Simulation summary

Compound & Space group & System & Functional & Remark & Result & lab value \\
\hline
scandium iron oxide ScFeO3 & P4mm, #99 & - & rSCAN & - & largest single-site spin moment (m_max) 3.890 μ_B & ScFeO3 (R3c): ordered moment = 3.71 μB (for Fe, roughly, at 5 K) \\
intermetallic TiNi3 & Pmmn, #59 & - & DFT-r2SCAN & - & formation energy from the elements -0.41 eV/atom & TiNi3 (D024, P63/mmc): formation enthalpy = -140 kJ/mol, or -0.363 eV/atom \\
Ti8Ni & I4/mmm & - & MACE-MPA-0 (machine-learned potential) & - & formation energy from the elements -0.04 eV/atom & - \\
Cr7Sn & Pm-3 & - & TM & - & mean density of states in a window of roughly ±0.2 eV centred on EF 0.964 states/eV per atom & - \\
wurtzite-derived Zn2PN3 & - & - & DFT (LDA) & doubtful: it includes the strain energy of another functional's geometry & formation energy from the elements -0.70 eV/atom & - \\
tantalum niobium tungsten carbide Ta3NbW2C3 & P3m1, #156 & - & DFT-PBEsol & - & bulk modulus B0 284 GPa & - \\
Pd6Au5Cd & P2/m & - & rev-vdW-DF2 & doubtful: the average over energy may be far from the value at the Fermi level itself, and can even change the other way & mean density of states in a window of roughly ±0.4 eV centred on EF 0.720 states/eV per atom & - \\
lutetium vanadium fluoride LuVF6 & Fm-3m, #225 & - & DFT-PBEsol & - & total magnetic moment per atom 0.25 μB/atom & - \\
C15Bi2O15W3 & P-1, #2 & at 2 GPa & DD-PBE0+SOC & - & calculated band gap 2.70 eV & - \\
intermetallic NaHg & Cmcm, #63 & - & DFT-PBEsol & - & average volume per atom 24.7 A^3/atom & volume = 25.26 Å³/atom (diffraction) \\
Ti3SbTe6 & R-3, #148 & - & v2-sregTM & - & mean density of states in a window of roughly ±0.2 eV centred on EF 0.792 states/eV per atom & - \\
bismuth lead fluoride BiPbF7 & P-1, #2 & - & rVV10 & - & lowest ω_opt(Γ) (< 0 if imaginary) 31.47 cm⁻¹ & - \\
SnS2 & - & sheet, +2.4% biaxial strain in its plane & GLLB-SC & - & conduction-band effective mass 0.42 mₑ & - \\
intermetallic TaCu6Al5 & Cmmm, #65 & - & DFT-HSE06 & - & mean density of states in a window of roughly ±0.4 eV centred on EF 0.298 states/eV per atom & - \\
ZnAsP & P3m1, #156 & on the lattice of ZnSbP & DFT-PBEsol & - & mean density of states in a window of roughly ±0.2 eV centred on EF 0.347 states/eV per atom; average band velocity magnitude at EF 7.841 10⁵ m/s & - \\
intermetallic VAu4 & C2/m, #12 & +2.4% shear strain between [010] and [100] & MACE-MPA-0 (machine-learned potential) & - & energy relative to the unstrained structure 1.648 meV per atom; shear stress component 1.277 GPa & - \\